Simulation summary

formula, space group, case, method, remark, formation energy from the elements [eV atom⁻¹], experimental value
MnP2GeSe6, C2, -, GGA-PBE, doubtful: it includes the strain energy of another functional's geometry, -0.20, -
TiMoN2, P-3m1, -, revPBE, doubtful: it includes the strain energy of another functional's geometry, -1.00, -
Rh2CdPb2Ge, Fmm2, -, SCAN, doubtful: it includes the strain energy of another functional's geometry, -0.08, -
ScNbSi2, Pmn21, -, PET-OMat-S (machine-learned potential), -, -0.71, -
B2 NiAl, Pm-3m, -, r2SCAN meta-GGA, -, -0.68, "formation enthalpy -132.6 kJ/mol, or -0.6872 eV/atom (solution calorimetry)"
HfZr2TiO8, C222, -, r2SCAN meta-GGA, doubtful: it includes the strain energy of another functional's geometry, -3.67, -
LiF, Fm-3m, -, GGA-PBE, doubtful: it includes the strain energy of another functional's geometry, -2.92, "formation enthalpy -616.9 kJ/mol (298 K, NIST-JANAF thermochemical tables)"
CsRbPtI6, F-43m, -, PET-MAD-S 1.6 (machine-learned potential), -, -1.11, -
Tl2PbSnTe4, C2/m, -, DFT-LDA, doubtful: it includes the strain energy of another functional's geometry, -0.24, -
In2GaAlO6, R3, -, GGA-PBEsol, -, -2.07, -
Bi3SbSe6, -, 2D sheet, DFT-LDA, -, -0.25, -
Ag2As2S3Se3, Cm, -, r2SCAN meta-GGA, doubtful: it includes the strain energy of another functional's geometry, -0.01, -
ordered LiCl0.5Br0.5, P3m1, -, PET-MAD-S 1.6 (machine-learned potential), -, -1.95, -
NaIn3, Fm-3m, -, DFT-LDA, -, -0.09, -
Hf2TiN3, Immm, -, PET-MAD-S 1.6 (machine-learned potential), -, -1.93, -
AlIn7P3As2Sb3, Pm, -, vdW-DF-C09, doubtful: it includes the strain energy of another functional's geometry, -0.13, -
Si6Ge3CSn2, Cm, -, PET-OMat-S (machine-learned potential), -, 0.26, -
Na2Li2Se3S, P3m1, -, revPBE, -, -0.85, -
TiW6, C2/m, -, DFT-LDA, doubtful: it includes the strain energy of another functional's geometry, -0.07, -
PbTiTe3, R3m, -, PET-OMat-S (machine-learned potential), doubtful: it includes the strain energy of another functional's geometry, -0.46, -
Ca2MgCdN2I2, Cmm2, -, GGA-PBEsol, -, -0.76, -
Ca2Cd6SiGe, P4mm, -, GGA-PBEsol, -, -0.18, -
Zr2Au, I4/mmm, -, GGA-PBE, -, -0.43, -
ordered Si0.25Ge0.75, P3m1, -, GGA-PBE, -, 0.04, -
BiSb3S4Br4, Pm, -, PBE+D3(BJ), -, -0.66, -
In4Ga2P3Sb3, Cm, -, MACE-MPA-0 (machine-learned potential), -, -0.18, -
SnSi6C7, R3m, -, MACE-MPA-0 (machine-learned potential), -, -0.06, -
BaSrH3NO6, P-6, -, MACE-MPA-0 (machine-learned potential), -, -1.72, -
rock-salt LaSb, -, -, GGA-PBE, doubtful: it includes the strain energy of another functional's geometry, -1.27, formation enthalpy -70.8 kcal/mol (NaCl type)
Ta3Ga2, P4/mbm, -, PET-MAD-S 1.6 (machine-learned potential), -, -0.35, -
ZrO2, P42/nmc, -, GGA-PBE, doubtful: it includes the strain energy of another functional's geometry, -3.37, "ZrO2 (monoclinic, P21/c): formation enthalpy -259 kcal/mol (298 K)"
ordered Hf0.25Zr0.75N, Pm-3m, -, PET-OMat-S (machine-learned potential), -, -1.81, -